First-principles data

When MoIr (space group #123) is calculated with PBEsol+SOC, the volume is 15 Å³/atom. Experiment gives MoIr (Pmma) a volume of 14.64 Å³/atom (diffraction). We ran PET-OMAD-S (machine-learned potential) on In<sub>2</sub>VAsO<sub>8</sub> (space group #38) and found that its transverse speed of sound in a polycrystal is 2.877 km/s and its elastic Debye temperature is 400.7 K. When tetragonal iron hemiboride (under 4 GPa pressure) is calculated with PBEsol, the net moment is 1.0 μB/atom. In experiments on Fe2B (I4/mcm) at ambient pressure, the saturation moment per atom is 1.27 μB (0 K, absolute saturation). When ZrAuLi<sub>2</sub> (space group #25) is calculated with PBEsol, the density of states within about 0.2 eV of the Fermi level is 0.605 states/eV per atom, the mean Fermi velocity is 3.705 10⁵ m/s, the shear modulus (Hill average) is 19.90 GPa, the Young's modulus (Hill average) is 51.45 GPa, the Drude plasma energy (mean over directions) is 3.945 eV and the resistivity times mean free path, ρλ (mean over directions) is 14.18 10⁻¹⁶ Ω m². When tetragonal IrCoLuGe2 (space group I-4m2) (at the lattice parameters of LaCoIrGe2) is calculated with PBEsol, the lowest optical phonon at the zone centre (negative if imaginary) is 65.92 cm⁻¹. When cadmium hafnate (space group #148) is calculated with SevenNet-0 (machine-learned potential), the energy of formation is -2.6 eV/atom. We ran r2SCAN on SrBaO<sub>2</sub> (space group #141) and found that its volume is 19 Å³/atom. When BSeCl (space group #38) (+1% [010] uniaxial strain) is calculated with LDA (remark: without LO-TO splitting), the top optical phonon is 990 cm-1. We ran r2SCAN on In2AsSb (space group R3m) and found that its energy of formation is -0.3 eV/atom. When GeSi<sub>6</sub>C (space group #156) (+0.5% biaxial strain parallel to (0001)) is calculated with HSE06, the computed band gap is 0.0 eV. We ran HSE06 on MnGa<sub>2</sub>S<sub>2</sub>O<sub>2</sub> (space group #5) (remark: not the ground state) and found that its mean distance from S to its 3 nearest neighbours is 2.339 Å and its mean distance from O to its 3 nearest neighbours is 1.943 Å. When ZnHfN<sub>2</sub> (space group #166) is calculated with PBE0-1/3, the computed smallest direct gap is 4.608 eV.